r2SCAN run on monoclinic YSc2In3Te6 (space group C2/m) finished: ΔHf = -1.1 eV atom⁻¹
r2SCAN run on cubic perovskite cesium cadmium chloride, +4.5% (001) biaxial strain, out-of-plane dimension fixed finished: calculated Eg (direct) = 2.569 eV; vs measured: unstrained CsCdCl3 (P63/mmc): optical gap = 4.75 eV (optical absorption)
LDA run on tetragonal Na2AlF5 (space group P4/mmm) finished: minimum optical phonon frequency ω_min at the Γ point (imaginary modes negative) = -91.73 1/cm
LDA run on GaBNAs (space group P-6m2) finished: minimum optical phonon frequency ω_min at the Γ point (imaginary modes negative) = -66.41 1/cm
LDA run on monoclinic Mg2Ge2AsP3 (space group C2) finished: hole conductivity effective mass (directional harmonic mean) = 0.236 m₀, alloy formation enthalpy from the I-42d parent compounds MgGeP2 and MgGeAs2 = 2.797 meV/atom
r2SCAN run on tetragonal AlB2N2P (space group I-4m2), +3% [110] uniaxial strain finished: average transverse strain = -0.690 %
optPBE-vdW run on tetragonal BaPtAl3 (space group I4mm) (remark: without LO-TO splitting) finished: maximum zone-center phonon frequency (no LO-TO splitting) = 265 1/cm
PET-MAD-S 1.6+D3(BJ) (machine-learned potential) run on orthorhombic SrMgZn2H8 (space group Cmmm) finished: ΔHf = -0.1 eV atom⁻¹
r2SCAN run on monoclinic MgMn2HgTe4 (space group Pm) (remark: not the ground state) finished: ΔHf = -0.6 eV atom⁻¹
DD-RSH-CAM run on monoclinic ordered Ga0.4Al0.6As (space group C2) finished: calculated bandgap energy = 2.1 eV
PET-MAD-S 1.6 (machine-learned potential) run on tetragonal Pb4CdTe5 (space group I4/m) finished: isotropic shear modulus μ (Hill approximation) = 19.06 GPa, VRH-averaged elastic modulus E = 49.20 GPa, elastic tensor component C11 = 80.66 GPa, elastic tensor component C12 = 29.42 GPa, elastic tensor component C13 = 8.97 GPa, elastic tensor component C33 = 96.15 GPa
PBEsol run on rhombohedral K2PbSe2O8 (space group R-3m), -2.4% biaxial strain parallel to (11-20) finished: calculated bandgap energy = 3.4 eV